{"compound": "cubic TiSi7C8", "space_group": "#216", "method": "HSE06", "theoretical band gap [eV]": 2.7}
{"compound": "orthorhombic InGa2O3N", "space_group": "#46", "method": "HSE06", "theoretical least direct gap [eV]": 2.14, "theoretical band gap with spin-orbit coupling [eV]": 2.14, "density [g/cm³]": 6.61, "energy above competing phases [meV/atom]": 153}
{"compound": "2H-barium manganese trioxide", "space_group": "#194", "observed": "volume 13.54 Å³/atom (diffraction)", "method": "r2SCAN+U", "volume [Å³ per atom]": 14}
{"compound": "orthorhombic metallic silver (Ag)", "space_group": "#65", "observed": "Ag (Fm-3m): mean surface energy 1.14 J/m² (crystal-vapor)", "method": "r2SCAN+rVV10", "mean surface energy of the equilibrium shape [J/m²]": 1.06, "share of the equilibrium shape on its main form of face [%]": 30, "flatness of the equilibrium shape": 1.02, "elongation of the equilibrium shape": 1.16, "sphericity of the equilibrium shape": 0.94, "formation energy of a 5 nm particle [eV per atom]": 0.244}
{"compound": "rhombohedral Sn2SbTe", "space_group": "#166", "method": "r2SCAN+rVV10", "formation energy [eV per atom]": -0.1}
{"compound": "monoclinic AgPd7O12", "space_group": "#10", "method": "r²SCAN", "bulk modulus [GPa]": 194}
{"compound": "wurtzite InN", "space_group": "P63mc", "observed": "formation enthalpy -4.8 kcal/mol (298 K)", "method": "the RPA on formation and cohesion (on r2SCAN's orbitals)", "remark": "from fcc In", "formation energy by the RPA [eV per atom]": -0.04}
{"compound": "triclinic EuAg7ZnIn7Te12Se4", "space_group": "#1", "method": "r2SCAN+rVV10", "formation energy [eV per atom]": -0.5}
{"compound": "rhombohedral PbMgSe2", "space_group": "#166", "method": "r2SCAN+rVV10", "formation energy [eV per atom]": -1.0}